| crystal | space group | system | theory | remark | mean atomic volume [A^3/atom] | measured |
|---|---|---|---|---|---|---|
| beryllium zinc telluride BeZn<sub>3</sub>Te<sub>4</sub> | Cm, monoclinic | Cm order with 46% unlike pairs | PBE | - | 27.5 | - |
| Ag-In compound Ag<sub>7</sub>In<sub>3</sub> | P3m1, trigonal | +1.6% uniaxial strain along [0001] | PBE | doubtful: the k-mesh, or the interpolation on it, may be too coarse | 20.4 | - |
| rubidium tantalum oxide RbTaO<sub>3</sub> | Amm2, orthorhombic | - | LDA | - | 12.7 | RbTaO3 (C2/m): volume = 16.53 Å³/atom (diffraction) |
| ordered PbS<sub>0.25</sub>Se<sub>0.5</sub>Te<sub>0.25</sub> | Pm, monoclinic | - | rev-vdW-DF2 | - | 30.4 | - |
| Al<sub>3</sub>As<sub>2</sub>Sb | I-4m2, tetragonal | +0.75% uniaxial strain along [001] | r2SCAN | - | 25.0 | - |
| BiNbZr2H6 | Amm2 | at 1.5 GPa | rVV10 | - | 12.1 | - |
| Cs<sub>2</sub>Zn<sub>3</sub>N<sub>2</sub>Te | P6/mmm, hexagonal | - | PBE+D3(BJ) | - | 29.7 | - |
| chromium niobium oxide CrNbO<sub>4</sub> | Cmmm, orthorhombic | - | PBEsol | - | 10.6 | - |
| manganese palladium germanide MnPdGe<sub>4</sub> | I4/mcm, tetragonal | - | PBE | - | 16.7 | - |
| HgB<sub>2</sub>ZrO<sub>6</sub> | R-3, rhombohedral | - | MACE-MPA-0 (machine-learned potential) | - | 11.9 | - |
| ordered Sn<sub>0.5</sub>Ge<sub>0.5</sub>Si<sub>2</sub>N<sub>4</sub> | Pm, monoclinic | -1% biaxial strain in the (001) plane | PBE | - | 11.7 | - |
| Pb<sub>2</sub>SbI | P4/mmm, tetragonal | - | PET-MAD-S 1.6 (machine-learned potential) | - | 35.2 | - |
| ordered In<sub>0.5</sub>Ga<sub>0.5</sub>Te | P3m1, trigonal | - | LDA | - | 31.7 | - |
| strontium copper bismuth oxide Sr<sub>2</sub>CuBiO<sub>6</sub> | Fm-3m, cubic | - | PBEsol | - | 13.0 | - |
| ordered In<sub>0.5</sub>Ga<sub>0.5</sub>Se | P-6m2, hexagonal | -1.6% biaxial strain in the (0001) plane | PBE+D3(BJ) | - | 26.3 | - |
| Li-Ba-Bi compound LiBaBi | P-6m2, hexagonal | - | LDA | - | 31.4 | - |
| berlinite AlPO<sub>4</sub> | P3<sub>1</sub>21, trigonal | - | MACE-MPA-0+D3(BJ) (machine-learned potential) | - | 13.0 | volume = 12.86 Å³/atom (diffraction) |
| CaH<sub>2</sub>O<sub>2</sub> | P-3m1, trigonal | - | LDA | - | 10.0 | volume = 11.04 Å³/atom (diffraction) |
| Li<sub>2</sub>FeAs<sub>2</sub>O<sub>7</sub> | P-1, triclinic | - | PBE+U | - | 13.2 | - |
| CuPt-type GaAs<sub>0.5</sub>Sb<sub>0.5</sub> | - | Pm order with 50% unlike pairs | PET-MAD-S 1.6 (machine-learned potential) | - | 25.8 | - |
| SiO<sub>2</sub> | C2/c, monoclinic | -3% uniaxial strain along [010] | MACE-MPA-0+D3(BJ) (machine-learned potential) | - | 13.6 | unstrained SiO2 (C2/c): volume = 17.22 Å³/atom (diffraction) |
| iron cobalt zinc oxide Fe<sub>2</sub>CoZn<sub>7</sub>O<sub>10</sub> | P1, triclinic | - | PBE+U | - | 12.6 | - |
| zinc-blende Si<sub>0.5</sub>Ge<sub>0.5</sub> | - | - | MS2 | - | 21.4 | - |
| tantalum titanium carbide Ta<sub>2</sub>TiC<sub>3</sub> | Immm, orthorhombic | - | PBEsol | - | 10.7 | - |